First-principles data

Formula & Space group & System & Method & Result & observed \\
\hline
C$_6$H$_{10}$N$_4$O & #2 & pressure: 1 GPa & rVV10 & theoretical minimum vertical band gap 3.702 eV & - \\
C7H5NO5 & P-1 & +1.6% biaxial strain in the (100) plane & HSE06+D3 & theoretical minimum vertical band gap 3.653 eV; harmonic mean of the directional hole effective masses 2.794 m_e; E(ε) − E(0) 0.144 meV atom⁻¹; average in-plane stress (tensile positive) 0.244 GPa & - \\
ordered K$_2$CuAs$_{0.5}$Sb$_{0.5}$ & #38 & uniaxially strained by -3% along [100] & DFT-LDA & theoretical minimum vertical band gap 1.134 eV & - \\
α-PbO2-type SnO2 & Pbcn & - & vdW-DF-cx & theoretical minimum vertical band gap 1.455 eV & SnO2 (Pbcn): band gap = 3.74 eV (film, optical transmission) \\
C16H8F6O6S2 & P-1 & at 1.5 GPa & RS-DDH & theoretical minimum vertical band gap 4.060 eV & - \\
HgSe & P3221 & +2.4% uniaxial strain along [1-100], other dimensions held & DD-r²SCANH & theoretical minimum vertical band gap 2.283 eV & unstrained HgSe (F-43m): band gap = 0.0 eV (zero-gap material) \\
InGa$_2$PAs$_2$ & #156 & biaxial ε$_∥$ = -1.5%, (0001) plane & N12-SX & theoretical minimum vertical band gap 1.165 eV & - \\
ordered In$_{0.5}$Al$_{1.5}$S$_{0.5}$Te$_{2.5}$ & #8 & pressure: 3 GPa & DFT-LDA & theoretical minimum vertical band gap 0.466 eV & - \\